Br3Cs4I9Pb4 in Pm, no. 6; hybrid DFT (HSE06); CsPbBr3–CsPbI3 mixing energy (Pnma endmembers as reference): 7.284 meV atom⁻¹
Ge2W in I4/mmm, no. 139, Ag on the W site (Ag_W), 1 in 9; rVV10; average DOS within approximately ±0.4 eV of the Fermi level: 0.251 states/eV per atom
As2Ga5N3 in C2, no. 5; DFT (PBEsol); average volume per atom: 15.1 Å^3/atom
MnCo3 in R-3m; DFT (PBEsol) (remark: doubtful: the cells may be in different spin or electronic states, so their differences needn't come from the stated change); maximum atom-resolved spin moment: 2.271 μB; vs experiment: Co0.75Mn0.25 (alloy, Fm-3m): ordered moment = 0.6 μB (for Co, average moment)
Al5Sc2Zr in I4/mmm, no. 139, neutral Zr-on-Sc antisite defect (Zr_Sc), 32-atom cell, from the pure elements; hybrid DFT (HSE06) (remark: doubtful: it includes the strain energy of another functional's geometry); formation energy: -0.09 eV
PdP2S6 in C2, sheet, 3 layers; rVV10; valence band maximum below the vacuum level: 6.27 eV
Al2In3PSb4 in Cm, no. 8, Ga on the In site (Ga_In) (site 2 of 3), 1 in 9; r²SCANh; calculated max. energy gap near EF: 1.103 eV; calculated electronic gap between occupied and empty levels: 1.103 eV
W2Al5 in P4/mbm; DFT (r2SCAN); lattice parameter a: 9.134 Å; c: 2.722 Å
CoGa2Ir(110) slab in P4/mmm, no. 123, 6.3 Å film; DFT-LDA; magnetic moment: 0.12 μB per atom
CoPtSi4TiW in Cm, no. 8; EV93; calculated E_gap: 0.00 eV
AlAu2LaZn(100) slab in I-4m2, no. 119, 8.4 Å film; DFT (r2SCAN); average DOS within approximately ±0.2 eV of the Fermi level: 0.668 states/eV per atom
ErH3O3 in P63/m, no. 176; DFT (PBEsol) (remark: not the ground state; doubtful: the cells may be in different spin or electronic states, so their differences needn't come from the stated change); calculated E_gap: 0.30 eV